We ran DFT-PBEsol on a freestanding sheet of HgZnCl4 and found that its ionisation energy is 7.4 eV. We ran TPSS on Co3Ni5Si3Ge (space group Pm) and found that its density of states N(E) averaged over approximately EF ± 0.4 eV is 0.621 states/eV per atom. When Hf2TiCN2 (space group Imm2, no. 44) is calculated with PW91, the formation energy is -1.7 eV atom⁻¹. When Mo9PtNiCu (space group P4mm, no. 99) (biaxially strained by +2.4% in the (001) plane) is calculated with DFT-PBEsol, the εzz (z normal to the (001) plane) is -3.679 %. When Tl2AuInCl6 (space group P-3m1, no. 164) is calculated with MACE-MPA-0 (machine-learned potential), the atomic volume is 32 Å³ per atom. When Li2NbBiO6 (space group R3, no. 146) (biaxially strained by -1.5% in the (0001) plane) is calculated with DFT-PBEsol, the strain energy per atom is 4.501 meV atom⁻¹ and the mean biaxial stress (tension positive) is -3.713 GPa. When WGeSi (space group C2/m) is calculated with DFT-PBEsol, the formation energy is -0.2 eV atom⁻¹. We ran PET-OMAD-S (machine-learned potential) on a freestanding sheet of NbSSe and found that its min. optical phonon freq. at Γ (imag. as negative) is 158.1 cm^-1. We ran DFT-PBE on a freestanding sheet of GeSc2Se2Te2 and found that its mean NN distance is 2.745 Å, its vertical height h between the lowest and highest atoms is 11.12 Å, its a-axis lattice constant is 3.983 Å and its mean distance between the scandium site and the 6 closest atoms is 2.875 Å. We ran PET-OMAD-S (machine-learned potential) on Tl (space group P63/mmc) (+0.5% biaxial strain in the (0001) plane) (remark: without LO-TO splitting) and found that its highest-frequency Γ mode without LO–TO splitting is 81 cm^-1. We ran DFT (LDA) on cristobalite-type BAsO4 (biaxially strained by +1% in the (110) plane) and found that its calculated bandgap is 4.9 eV. We ran DFT-PBEsol on SnC3O8 (space group C2, no. 5) and found that its calculated bandgap is 2.9 eV. When unstrained CsI (Pm-3m) is measured, the band gap is 6.2 eV. When CsI (space group Fm-3m) (+1.5% biaxial strain in the (001) plane) is calculated with DFT-HSE06, the calculated bandgap is 4.9 eV. We ran DFT-PBEsol on anatase HfO2 and found that its energy relative to the fluorite phase is -30.27 meV atom⁻¹. When Ga4Te3S (space group P3m1, no. 156) is calculated with PET-OMat-S+D3(BJ) (machine-learned potential), the Voigt–Reuss–Hill shear modulus is 16.29 GPa, the Hill Young's modulus EH is 40.17 GPa, the C11 is 74.85 GPa, the C12 is 20.47 GPa, the C13 is 7.77 GPa and the C33 is 30.13 GPa. We ran DFT-PBEsol on Ni2AsBr (space group P-6m2, no. 187) (lattice fixed to that of Ni2PBr) and found that its density of states N(E) averaged over approximately EF ± 0.2 eV is 0.762 states/eV per atom and its mean Fermi speed is 2.955 10⁵ m/s.